| Crystal | Symmetry | Case | Method | Mean atomic volume [Å³/atom] | experimental value |
|---|---|---|---|---|---|
| Mg2ZnAl6 | C2/m | - | r2SCAN+SOC | 18.1 | - |
| TiMoPtAl | Pmmm | - | DFT (r2SCAN) | 15.0 | - |
| MgCN2 | P63/mmc | - | MACE-MPA-0 (machine-learned potential) | 11.5 | - |
| Ag2Se | Cmcm | - | DFT-PBEsol | 18.1 | Ag2Se (P212121): volume = 19.80 Å³/atom (diffraction) |
| ScSbV2O8 | P2 | - | DFT-PBEsol | 19.3 | - |
| Mg2ScPb | P4/mmm | - | r2SCAN+SOC | 22.4 | - |
| ZrPtAl | P-62m | - | SevenNet-0 (machine-learned potential) | 18.1 | - |
| AgSc2AsSe2 | I-4m2 | - | DFT-PBEsol | 26.8 | - |
| CoSi | Pnma | +2.4% biaxial strain in the (001) plane | DFT (r2SCAN) | 11.7 | - |
| BaRh2GaP | Fmm2 | - | PET-OMat-S (machine-learned potential) | 21.3 | - |
| ordered FeAl1.5Ga0.5 | C2 | - | DFT-PBEsol | 12.5 | - |
| Hf3TiP4 | P3m1 | at 7.5 GPa | DFT-PBEsol | 16.2 | - |
| ordered Cd0.75Zn0.25S0.25Te0.75 | R3m | - | PET-OMAD-S (machine-learned potential) | 30.1 | - |
| GaAl2N3 | P-3m1 | pressure: 6 GPa | DFT (LDA) | 8.3 | - |
| ordered Sc0.5In0.5N | P3m1 | -1.5% uniaxial strain parallel to [1-100] | DFT-PBEsol | 14.6 | - |
| Pb3SnS2Se2 | Cmmm | pressure: 4 GPa | r2SCAN+SOC | 25.7 | - |